DFT results

| formula | symmetry | system | measured | functional | remark | compression modulus [GPa] |
|---|---|---|---|---|---|---|
| Hg3Zn3SeTe5 | #156 | - | - | MACE-MPA-0+D3(BJ) (machine-learned potential) | - | 47 |
| Al8C3Ge3 | #12 | - | - | PET-OMat-S (machine-learned potential) | - | 87 |
| Ti3MoSi4 | #47 | - | - | GGA-PBEsol | - | 158 |
| WS3 | #191 | - | - | GGA-PBE | - | 75 |
| Zr3Si3N8 | #174 | - | - | PET-OMat-S (machine-learned potential) | - | 130 |
| Li2CSe3 | #193 | - | - | MACE-MPA-0 (machine-learned potential) | doubtful: it relaxed to a cell whose proportions differ from the given one's by over 8% | 31 |
| δ′-NbN | P63/mmc | - | NbN (hexagonal epsilon-NbN, P63/mmc): bulk modulus 373.3 GPa (ceramic, 300 K, ultrasonic interferometry) | PET-OMat-S (machine-learned potential) | - | 324 |
| LiRh4Au2Cd | #47 | - | - | PET-OMat-S (machine-learned potential) | - | 136 |
| FeCo2Pt | #12 | - | - | EAM (force field) | - | 245 |
| HfTiGe2 | #166 | - | - | PET-OMAD-S (machine-learned potential) | - | 115 |
| TaAs | I41md | - | - | optB88-vdW | - | 170 |
| Pb2Ge5Si5 | #156 | - | - | MACE-MPA-0 (machine-learned potential) | - | 62 |
| FeCoPtNi | Pmmm | - | - | EAM (force field) | - | 185 |
| WZ InAs | - | - | InAs (cubic, F-43m): bulk modulus 58 GPa | GGA-PBE | - | 48 |
| Pb2ScTaO6 | Amm2 | - | - | SevenNet-l3i5+D3(BJ) (machine-learned potential) | - | 114 |
| Fe4Co3Pt | #123 | - | - | PET-OMat-S (machine-learned potential) | - | 177 |
| HfWCSi | #160 | - | - | PET-MAD-S 1.6 (machine-learned potential) | - | 199 |
| NaCl-type SnS | - | - | SnS (gamma): bulk modulus 86 GPa | rVV10 | - | 55 |
| ThWB4 | Cmmm | - | - | GGA-PBEsol | - | 245 |
| face-centered cubic Ru | - | - | Ru (P63/mmc): bulk modulus 321 GPa | PET-OMAD-S (machine-learned potential) | - | 327 |
| wurtzite InSb | P63mc | - | InSb (zincblende, F-43m): bulk modulus 47 GPa | r2SCAN+D3(BJ) | - | 44 |
| Li | Im-3m | started as bcc | bulk modulus 11.1 GPa (293 K) | GGA-PBEsol | - | 14 |
| trigonal Se | - | - | bulk modulus 7.9 GPa (hexagonal, piston displacement) | optB88-vdW | doubtful: it relaxed to a cell whose proportions differ from the given one's by over 8% | 23 |
| chalcopyrite AgGaTe2 | - | - | bulk modulus 41.2 GPa (by x-ray diffraction under pressure, on a powder) | GGA-PBEsol | - | 49 |
| Cu2InAlO4 | #10 | - | - | GGA-PBE | - | 141 |
| HfTi2NbO8 | #65 | - | - | CHGNet 0.3.0 (machine-learned potential) | - | 181 |
| Ga2AsSb | #31 | - | - | PET-OMat-S (machine-learned potential) | - | 51 |
| Ga6N5P | Cm | - | - | GFN1-xTB (tight binding) | - | 86 |
| AlNbO4 | #14 | - | - | SevenNet-l3i5 (machine-learned potential) | - | 252 |
| BC2P | #17 | - | - | MACE-MPA-0 (machine-learned potential) | - | 164 |
| In3Br2I | #187 | - | - | SevenNet-0 (machine-learned potential) | - | 12 |
| Ti3VO8 | C2/m | - | - | SevenNet-l3i5 (machine-learned potential) | - | 217 |